trigonal ordered Sn0.25Si0.75C(11-20) (#156), 8.0 Å slab | DFT (PBEsol) | computed band gap: 0.29 eV
AsSSbTe2, atomically thin sheet, biaxially strained in-plane by +1.6% | DFT-LDA | lattice constant a: 4.037 Å | height between the outermost atoms: 6.746 Å
ε-FeSi-type nickel monosilicide(001), 6.7 Å slab | DFT (PBEsol) | surface energy: 1.12 J/m2
karelianite (vanadium trioxide), (0001) slab, 9.6 Å slab | WC | net moment: 0.62 μB/atom
L12 Co3Ta | WC (remark: doubtful: it includes the strain energy of another functional's geometry) | energy of formation: -0.28 eV/atom
monoclinic Hg3S2Te2Zn (#8) | DFT (PBEsol) | bulk modulus: 51 GPa
L21 MnNi2Sn(110), 8.4 Å slab | DFT-LDA (remark: doubtful: it includes the strain energy of another functional's geometry) | surface energy: 1.67 J/m2
monoclinic NaSb(001) (#14), 11.0 Å slab | DFT (PBEsol) | surface energy: 0.23 J/m2
dhcp elemental silver | DFT-LDA | volume: 16.1 Å³/atom; vs measured: volume = 18.04 Å³/atom (diffraction)
monoclinic ordered Sb2Se1.5Te1.5 (#12), atomically thin sheet, 2-layer stack | r2SCAN+D4 | hole mass (harmonic mean over directions): 0.397 m_e
Hf2Sn2TeS3Se4 (P1) | DFT (r2SCAN) | energy of formation: -0.77 eV/atom
orthorhombic Al2AsGaSb2 (#44) | DFT (PBEsol) | longitudinal speed of sound in a polycrystal: 4.703 km/s | transverse speed of sound in a polycrystal: 2.657 km/s | elastic Debye temperature: 293.6 K
hexagonal zirconium mononitride (#194), at a (0001) biaxial strain of +0.8% | WC | density of states within about 0.4 eV of the Fermi level: 0.258 states/eV per atom
trigonal N2TaW (#156) | MACE-MPA-0 (machine-learned potential) | volume: 12.2 Å³/atom
rhombohedral ordered CoSi0.25Ge0.75 (#146) | DFT (PBE) | energy of formation: -0.28 eV/atom
NiAs-type chromium(II) selenide(10-10), 6.5 Å slab | DFT (PBE) (remark: not the ground state) | surface energy: 0.43 J/m2
rhombohedral Cd3Na2SSe3 (#160) | HSE06@PBE | computed band gap: 1.83 eV
ordered Mg0.5Cd0.5Cl2, atomically thin sheet | PW91 | electron affinity: 3.63 eV
trigonal C2MoSi (#156), Ga_Si center (site 2 of 2), 1 in every 8 substituted | DFT (PBEsol) | substitution energy: 1.64 eV
tetragonal BInN2 (#115) | HSE06@PBE | computed band gap: 1.94 eV
β-gallia(100) (#12), 5.9 Å slab | PBE+D3(BJ) (remark: doubtful: it includes the strain energy of another functional's geometry) | surface energy: 0.74 J/m2
monoclinic yttrium(III) oxide(100) (#12), 4.5 Å slab | DFT (PBEsol) | surface energy: 1.29 J/m2; vs measured: Y2O3 (monoclinic, C2/m): mean surface energy = 2.78 J/m² (surface enthalpy)
rhombohedral BInNP(11-20) (#160), 5.1 Å slab | hybrid DFT (HSE06) | electron affinity: 4.73 eV
rhombohedral ordered InP0.4As0.6 (#160) | PET-MAD-S 1.6+D3(BJ) (machine-learned potential) | elastic constant C44: 22.55 GPa | Poisson's ratio (Hill average): 0.315 | Vickers hardness (empirical estimate): 3.911 GPa | longitudinal speed of sound in a polycrystal: 4.250 km/s | transverse speed of sound in a polycrystal: 2.208 km/s | elastic Debye temperature: 245.5 K
tetragonal PZT 50/50 (#99), Bi_Pb center (site 2 of 2), 1 in every 8 substituted | MACE-MPA-0 (machine-learned potential) | substitution energy: 0.54 eV
AlBN2 (P3m1), neutral N vacancy (next to 1 Al and 3 B), under -1% of biaxial strain in the (0001) plane, 36-atom cell | DFT (PBEsol) | mean outward shift of the defect site's first shell of neighbours: 0.083 Å | largest shift of a host atom: 0.378 Å
monoclinic MgO6Sn5 (#8), atomically thin sheet, 1-layer-thick film | r2SCAN+rVV10 (remark: doubtful) | ionization energy: 5.65 eV
orthorhombic Al2As3Ga2P (#42) | GFN1-xTB (tight binding) | bulk modulus: 64 GPa
rhombohedral C3Ta2Ti2 (#160), V_C (q = 0) center (site 3 of 3), 28-atom supercell | DFT (PBEsol) (remark: doubtful: the average over energy may be far from the value at the Fermi level itself, and can even change the other way) | density of states within about 0.4 eV of the Fermi level: 0.561 states/eV per atom
trigonal SSe2Sn3(10-10) (#164), 10.8 Å slab | hybrid DFT (HSE06) | electron affinity: 4.11 eV
CdHg2S3 (P3m1), (11-20) surface, 8.3 Å film | TPSS | ionization energy: 5.67 eV
orthorhombic GeO4Ti(100) (#65), 12.8 Å slab | DFT (PBEsol) | surface energy: 0.63 J/m2